First-principles data

Task: estimate the DFT-PBEsol result for pyrochlore Cd2Ta2O7 ((001) plane strained biaxially by -3%).
Answer: volume 12.3 Å³/atom
Experimentally, unstrained Cd2Ta2O7 (Fd-3m) has a volume of 12.71 Å³/atom (diffraction).

Task: estimate the DFT-PBE result for Mn2AlB2 MAB phase (Cmmm) (+1% uniaxial strain parallel to [100]).
Answer: volume 9.1 Å³/atom
Experimentally, unstrained Mn2AlB2 (Cmmm) has a volume of 9.35 Å³/atom (diffraction).

Task: estimate the DFT-PBEsol result for WVC2 (Pmm2) (+2% biaxial strain in the (001) plane).
Answer: volume 10.0 Å³/atom

Task: estimate the DFT (LDA) result for tetragonal KHF2 (I4/mcm).
Answer: volume 12.1 Å³/atom
Experimentally, KHF2 (I4/mcm) has a volume of 13.68 Å³/atom (diffraction).

Task: estimate the LAK result for TlGaBi2 (P4/mmm).
Answer: volume 33.3 Å³/atom

Task: estimate the PET-OMat-S (machine-learned potential) result for hexagonal Gd2Au2GaBi (P-6m2).
Answer: volume 24.3 Å³/atom

Task: estimate the MACE-MPA-0 (machine-learned potential) result for orthorhombic Zn3Ga (Immm) ((001) plane strained biaxially by +1%).
Answer: volume 16.4 Å³/atom

Q: What does DFT-PBEsol give for monoclinic Zn2As2O7 (C2/m) ((010) plane strained biaxially by -2%)?
A: The volume is 11.8 Å³/atom.
As measured, unstrained Zn2As2O7 (C2/c) has a volume of 12.13 Å³/atom (240 K, diffraction).

Task: estimate the DFT-PBE result for wurtzite SnC (P63mc).
Answer: volume 16.7 Å³/atom

Q: What does DFT-PBEsol give for orthorhombic Pt3NiSi4 (Cmc2_1)?
A: The volume is 14.2 Å³/atom.

Q: What does SevenNet-0+D3(BJ) (machine-learned potential) give for Zn2GeO4 (I-42d)?
A: The volume is 12.3 Å³/atom.
In the lab, Zn2GeO4 (R-3) shows a volume of 13.41 Å³/atom (diffraction).

Task: estimate the PET-OMAD-S (machine-learned potential) result for rhombohedral ordered Ge0.3Si0.7 (R3m).
Answer: volume 20.7 Å³/atom

Q: What does AM05 give for trigonal ordered Mg0.25Cd0.75O (P3m1) (+1% uniaxial strain parallel to [0001])?
A: The volume is 15.4 Å³/atom.

Task: estimate the DFT (r2SCAN) result for Cd2ZnSeTe2 (Imm2) (+1% biaxial strain in the (100) plane).
Answer: volume 31.1 Å³/atom

Q: What does SevenNet-0+D3(BJ) (machine-learned potential) give for SiO2 (P6322) (-1.2% biaxial strain in the (10-10) plane)?
A: The volume is 15.4 Å³/atom.
As measured, unstrained SiO2 (P3221) has a volume of 12.58 Å³/atom (298 K, diffraction).

Task: estimate the DFT (LDA) result for Pt2Si (I4/mmm) (+0.5% uniaxial strain along [001]).
Answer: volume 15.1 Å³/atom
As measured, unstrained Pt2Si (I4/mmm) has a volume of 15.49 Å³/atom (diffraction).